Simulation summary

O3Pd5S5 (Cm, #8) by r²SCAN → mean distance from the Pd site to its first shell of neighbours 2.285 Å
Zr6SiAs2 (P-62m) by PET-OMAD-S (machine-learned potential) → bulk modulus 121 GPa
Al2FeSc (Cmcm, #63), FM state by optPBE-vdW (remark: doubtful: it includes the strain energy of another functional's geometry) → formation energy -0.40 eV/atom
C4H12Br2CuN20 (P4nc, #104), in the unit cell of C4H12Cl2CuN20 by rVV10 → shear modulus (Hill average) 9.62 GPa, Young's modulus (Hill average) 26.12 GPa, elastic constant C11 43.60 GPa, elastic constant C12 33.18 GPa, elastic constant C13 20.16 GPa, elastic constant C33 42.60 GPa
Al4As3Sb (R3m, #160), +2% [0001] uniaxial strain by PET-OMat-S (machine-learned potential) → volume 25.4 Å³/atom
AlO6TaTi (P42nm, #102) by mBJ → hole mass (harmonic mean over directions) 2.071 m_e
rhombohedral Lu6MoO12, uniaxial ε_[0001] = -3%, ε_⊥ = 0 by r²SCAN → hole mass (harmonic mean over directions) 2.104 m_e, energy relative to the unstrained cell 12.46 meV/atom, uniaxial stress, positive in tension -9.753 GPa
Ga4In2S5Se (Cm, #8), +3.6% [010]/[100] shear strain by r2SCAN+D3(BJ) → mean distance to the nearest neighbour 2.385 Å, shortest distance from In to its first shell of neighbours 2.490 Å, longest distance from In to its first shell of neighbours 2.604 Å
Ba3Ge2O6Sr (P-3m1, #164), in the unit cell of Ba3SrSn2O6 by HSE → calculated band gap 3.09 eV
Cu5NiRu2 (C2/m, #12), P = 5 GPa by GGA-PBEsol → density of states within about 0.2 eV of the Fermi level 0.829 states/eV per atom
AlB4NSb4 (R3m), at 5 GPa by LDA → density of states within about 0.2 eV of the Fermi level 0.273 states/eV per atom
S2Se2SnTi (P-3m1, #164) by SCAN+rVV10 → volume 22.8 Å³/atom
4H-zinc(II) sulfide, +3.6% [0001]/[1-100] shear strain by r²SCAN → mean electron effective mass 0.20 m_e; vs expt.: unstrained ZnS (phase not stated): electron mass 0.28 m_e (at Γ)
C6H9N3O2 (P21) by SevenNet-0+D3(BJ) (machine-learned potential) → volume 8.5 Å³/atom; vs expt.: volume 8.85 Å³/atom (105 K, diffraction)
Ag4Cu5 (I4/mmm, #139) by GGA-PBEsol → density of states within about 0.2 eV of the Fermi level 0.313 states/eV per atom
UNi2B2C (I4/mmm) by PBEsol+SOC → net magnetic moment 0.00 μB/atom
Al2MoTi3 (Cmmm, #65), (100) biaxial strain, ε = +1.5% by EAM (force field) → energy relative to the unstrained cell 4.029 meV/atom, mean in-plane stress, positive in tension 2.360 GPa
BPd2 (Pnnm, #58), (001) biaxial strain, ε = +2.25% by GGA-PBEsol → density of states within about 0.2 eV of the Fermi level 0.272 states/eV per atom, energy relative to the unstrained cell 10.12 meV/atom, mean in-plane stress, positive in tension 5.636 GPa
Ni5B2 (Cmmm), spins alternating (100) planes by r²SCAN → calculated band gap 0.00 eV
C6H3F3 (C2/c, #15) by HSE06+D3 → lattice constant a 8.131 Å, lattice constant b 10.77 Å, lattice constant c 7.382 Å, density 1.653 g/cm³, mean distance to the nearest neighbour 1.211 Å, β of the conventional cell 124.8 °; vs expt.: a = 7.424, b = 11.59, c = 7.047 Å (single crystal, 233 K, single-crystal X-ray diffraction, on the paper's own axes)
F6InMnV (P312, #149), -1.2% [11-20] uniaxial strain by r²SCAN → net magnetic moment 0.78 μB/atom
fergusonite lutetium orthoniobate (C2/c, #15), -1% [010] uniaxial strain by GGA-PBEsol → volume 11.6 Å³/atom
Li2O (Pnma), -1.5% biaxial strain in the (100) plane by AM05 → mean electron effective mass 0.79 m_e
Bi2FeO6Ru (R-3m, #166) by AM05 → density of states within about 0.2 eV of the Fermi level 0.362 states/eV per atom, spin polarisation near the Fermi level -92.90 %, largest spin moment on one atom 3.719 μB